First-principles data

Calculations on ordered Mg0.5Zn0.5O (space group P4/mmm, No. 123) with PET-OMat-S (machine-learned potential) yield an atomic volume of 9.9 A^3/atom.
With DFT-PBEsol, we obtain for NaBeAs (space group P63/mmc, No. 194) an atomic volume of 18.5 A^3/atom. In experiments on it, the volume is 18.85 Å³/atom (diffraction).